Computed values

Ga3Al2N5 in Cm, no. 8, substitutional oxygen on the nitrogen site (site 4 of 5), x_O = 6.67%; PBE+D3; calculated widest gap near the Fermi level 2.265 eV; calculated gap between filled and empty levels 0.000 eV; vs experiment: Al0.4Ga0.6N (alloy, wurtzite, P63mc): band gap = 4.22 eV (film, 295 K, optical transmission)
silver tantalate in R-3c, no. 167; r²SCAN; calculated widest gap near the Fermi level 2.211 eV; calculated gap between filled and empty levels 2.211 eV
AgAl5S8 in F-43m, no. 216, neutral sulfur vacancy defect (next to 4 Al), 28-atom supercell; HSE06@PBE; calculated widest gap near the Fermi level 1.805 eV; calculated gap between filled and empty levels 1.805 eV
SnGe3Si2N8 in Pm, no. 6, substitutional antimony on the silicon site (site 1 of 2), 1 out of 4; PBEsol; calculated widest gap near the Fermi level 1.365 eV; calculated gap between filled and empty levels 0.000 eV
W2S3Se in P3m1, no. 156, neutral sulfur vacancy defect (site 3 of 3), 24-atom supercell; HSE06@PBE; calculated widest gap near the Fermi level 0.803 eV; calculated gap between filled and empty levels 0.803 eV
CdZnS2 in P3m1, no. 156; HSE06@PBE; calculated widest gap near the Fermi level 2.429 eV; calculated gap between filled and empty levels 2.429 eV
Al4N3P in Pm, no. 6, substitutional carbon on the nitrogen site (site 1 of 3), 1 in every 12, with +1.5% equibiaxial strain parallel to (001) in the ordered crystal's frame; PBE; calculated widest gap near the Fermi level 0.806 eV; calculated gap between filled and empty levels 0.000 eV
SrCaZn4P4 in P-1, no. 2, substitutional aluminum on the zinc site (site 2 of 2), 1 out of 12; PBEsol; calculated widest gap near the Fermi level 0.612 eV; calculated gap between filled and empty levels 0.000 eV
TaNbO5 in P2/m, P substituting for O (site 2 of 6), 1 in 20; PBEsol; calculated widest gap near the Fermi level 0.778 eV; calculated gap between filled and empty levels 0.778 eV
HfSnS4 in P3m1, Sb substituting for Sn, 25% Sb; PBE0; calculated widest gap near the Fermi level 0.315 eV; calculated gap between filled and empty levels 0.000 eV
GeSi4 in C2/m, no. 12, substitutional gallium on the germanium site, 1 out of 6; revTPSS; calculated widest gap near the Fermi level 0.228 eV; calculated gap between filled and empty levels 0.000 eV; vs experiment: Si0.8Ge0.2 (alloy, amorphous): optical gap = 1.62 eV (film, hydrogenated (a-Si1-xGex:H), glow discharge)
alpha-trisilicon tetranitride, neutral oxygen interstitial, 28-atom supercell; r2SCAN+rVV10; calculated widest gap near the Fermi level 4.889 eV; calculated gap between filled and empty levels 4.889 eV; vs experiment: undoped Si3N4 (P31c): optical gap = 5.6 eV (powder, diffuse reflectance edge)
YZnAsO in P4/nmm, no. 129; PBE; calculated widest gap near the Fermi level 1.211 eV; calculated gap between filled and empty levels 1.211 eV; vs experiment: band gap = 1.9 eV (optical)
K4SrSe2F2 in P4/mmm, no. 123, substitutional antimony on the selenium site (4-fold site), x_Sb = 12.5%; B3LYP (remark: doubtful); calculated widest gap near the Fermi level 1.577 eV
Zn3Al2SnO8 in Cm, no. 8; PBE0; calculated widest gap near the Fermi level 4.290 eV; calculated gap between filled and empty levels 4.290 eV
Na3AlP2 in Ibam, no. 72; PBE; calculated widest gap near the Fermi level 1.356 eV; calculated gap between filled and empty levels 1.356 eV
MgCdZnO3 in P3m1, no. 156, neutral cadmium vacancy defect, 24-atom supercell; RPBE; calculated widest gap near the Fermi level 1.597 eV; calculated gap between filled and empty levels 0.000 eV
ScGaAlInO6 in R3, no. 146; HSE03; calculated widest gap near the Fermi level 4.679 eV; calculated gap between filled and empty levels 4.679 eV
In3AlO6 in R3, no. 146; HSE06@PBE; calculated widest gap near the Fermi level 3.052 eV; calculated gap between filled and empty levels 3.052 eV
gallium monoselenide, substitutional arsenic on the selenium site in a sheet, x_As = 5.56%; HSE06@PBE; calculated widest gap near the Fermi level 1.527 eV; calculated gap between filled and empty levels 0.550 eV; net spin moment of the cell 1 μB; largest spin moment on one atom 0.165 μB
matlockite-type barium hydride chloride, neutral hydrogen vacancy defect, 24-atom supercell; HSE06@PBE; calculated widest gap near the Fermi level 3.283 eV; calculated gap between filled and empty levels 0.806 eV; net spin moment of the cell 1 μB; largest spin moment on one atom 0.029 μB
chalcopyrite magnesium silicon diphosphide; PBEsol; calculated widest gap near the Fermi level 1.243 eV; calculated gap between filled and empty levels 1.243 eV; vs experiment: band gap = 2.2 eV
InGaS2 in R3m, no. 160; HSE06@PBE; calculated widest gap near the Fermi level 1.719 eV; calculated gap between filled and empty levels 1.719 eV
LiNbO3-type zinc metatitanate in R3c, no. 161, substitutional aluminum on the zinc site, x_Al = 25%; HSE06; calculated widest gap near the Fermi level 3.752 eV; calculated gap between filled and empty levels 0.305 eV; net spin moment of the cell 1 μB; largest spin moment on one atom 0.574 μB; vs experiment: undoped ZnTiO3 (R-3): band gap = 3.1 eV
Ga4Al3Sb7 in Cm, no. 8, substitutional silicon on the gallium site (site 3 of 4), 1 out of 12; r²SCAN; calculated widest gap near the Fermi level 0.250 eV; calculated gap between filled and empty levels 0.000 eV
Mg3SeTe2 in P63mc, no. 186, substitutional gallium on the magnesium site (next to 1 Se and 3 Te), 1 out of 18; HSE06; calculated widest gap near the Fermi level 1.773 eV; calculated gap between filled and empty levels 0.386 eV; net spin moment of the cell 0.977 μB; largest spin moment on one atom 0.253 μB
Sn2GeSiO8 in Cmmm, no. 65; PBE0; calculated widest gap near the Fermi level 3.668 eV; calculated gap between filled and empty levels 3.668 eV
InAlO3 in P63/mmc, no. 194, neutral oxygen vacancy defect (3-fold site), 30-atom supercell; PBE0@PBE (remark: doubtful); calculated widest gap near the Fermi level 2.228 eV
In3TeSeS in Cm, no. 8, neutral tellurium on the sulfur site (site 1 of 2), 36-atom supercell; LDA; calculated widest gap near the Fermi level 0.272 eV; calculated gap between filled and empty levels 0.272 eV
Si3Ge3N8 in Pm, no. 6, neutral silicon vacancy defect (site 1 of 3), 28-atom supercell; PBE; calculated widest gap near the Fermi level 2.087 eV; calculated gap between filled and empty levels 0.000 eV
tungsten(IV) oxide, substitutional phosphorus on the oxygen site in a sheet, x_P = 7.14%; r²SCAN; calculated widest gap near the Fermi level 1.261 eV; calculated gap between filled and empty levels 0.000 eV
NaLiCr2O4 in P-1, no. 2, substitutional lead on the chromium site, 1 out of 8; HSEsol; calculated widest gap near the Fermi level 1.205 eV; calculated gap between filled and empty levels 0.949 eV; net spin moment of the cell 2 μB; largest spin moment on one atom 2.499 μB